Calculated properties

Q: What does HSE06 give for HfZnAs₂ in P3m1, No. 156?
A: The ρ_calc is 7.51 g/cc.

Q: What does r2SCAN give for Ba7Ir2O13 in P-1?
A: The volume per atom is 18 Å³ per atom.

Q: What does r2SCAN give for a (01-12)-oriented Ni₂SeS surface in R3m, No. 160?
A: The γ_surf is 0.6 J/m².

Q: What does r2SCAN+U give for Cs₃GaNb₄W₄O₂₄ in P1, No. 1?
A: The ρ_calc is 5.71 g/cc and the E_compound − E_competing phases is 37 meV/atom.

Task: estimate the r2SCAN result for La2CuO4 in Cmce.
Answer: volume per atom 14 Å³ per atom
In the lab, it shows a volume of 13.63 Å³/atom (diffraction).

Task: estimate the r2SCAN+rVV10 result for Rb₂CeS₃ in C2/m, No. 12.
Answer: volume per atom 30 Å³ per atom

Q: What does RPBE give for a (001)-oriented Ta₂SiB₂ surface in Pmmn, No. 59 (slab: large)?
A: The DFT (RPBE) adsorption energy for H* is -0.25 eV.

Q: What does HSE06 give for KYMgCdSeS₃ in R3m, No. 160?
A: The calculated electronic band gap is 2.9 eV.

Task: estimate the r2SCAN+rVV10 result for RaMgCl4 in I41/a.
Answer: calculated electronic band gap 5.8 eV

Task: estimate the r2SCAN result for a (101)-oriented Ni₄B₃ surface in P2₁/c, No. 14 (no spin).
Answer: γ_surf 2.2 J/m²

Task: estimate the r2SCAN result for BaSc₆Te₈ in P2/m, No. 10.
Answer: surface energy of the most stable facet and termination 0.35 J/m² and work function ϕ of the energetically favoured termination of the easiest-to-form crystal face 4.89 eV

Q: What does r2SCAN give for V4Re in I4/m?
A: The E_f is -0.2 eV per atom.

Task: estimate the r2SCAN result for a (110)-oriented BaZn₂Al₂N₄ surface in P4/m, No. 83.
Answer: γ_surf 1.0 J/m²

Task: estimate the r2SCAN result for the (20-1) surface of In5Te in Cm.
Answer: CO₂ adsorption energy ΔE_ads in the molecular state from r2SCAN -0.09 eV

Q: What does HSE06 give for CuGa2O4 in P4122?
A: The calculated smallest valence-to-conduction band separation at the same k-point is 3.50 eV, the ρ_calc is 6.19 g/cc and the E_compound − E_competing phases is 17 meV/atom.
When CuGa2O4 (spinel, Fd-3m) is measured, the density is 6.17 g/cm³ (X-ray density).

Q: What does r2SCAN give for Pd₉Ti₁₂Se₈S₁₆ in R-3m, No. 166?
A: The E_f is -1.1 eV per atom.

Q: What does r2SCAN+rVV10 give for Sr₂Mg₁₂Mn₄Rh₉Pd₈ in P-3m1, No. 164 (remark: the magnetic order is undecided)?
A: The maximum local magnetic moment is 3.95 μ_B, the magnetisation μ0M is 0.00 T, the magnitude of the spin polarisation P at the Fermi energy is 0.00 % and the energy of the lowest non-ferromagnetic order relative to the ferromagnetic state is -1 meV per magnetic atom.

Q: What does r2SCAN give for Y₃NbO₇ in P1, No. 1?
A: The ρ_calc is 5.44 g/cc, the E_compound − E_competing phases is 25 meV/atom and the cohesive energy of the solid is 7.14 eV per atom.

Q: What does an estimate of Ce³⁺'s light (r2SCAN+U ΔSCF and a learned potential's force constants, scaled to measurement) give for CaLaAlSiN₄ in P2₁, No. 4?
A: The estimated Ce³⁺ 5d→4f emission energy is 2.20 eV.

Task: estimate the HSE06 result for Li₃B₃Te₂O₁₂ in Ia-3d, No. 230.
Answer: calculated electronic band gap 5.2 eV

Task: estimate the r2SCAN result for the (101) surface of HfB4O8 in C2/c.
Answer: γ_surf 0.9 J/m²

Q: What does r2SCAN give for Ni₃Rh₂AgGa₄Bi in P4/nmm, No. 129?
A: The bulk modulus B is 130 GPa.

Q: What does r2SCAN+U give for TiV₉O₂₅ in P-1, No. 2?
A: The bulk modulus B is 32 GPa.

Q: What does r2SCAN give for AgPd₃S₄ in P2/m, No. 10?
A: The volume per atom is 18 Å³ per atom.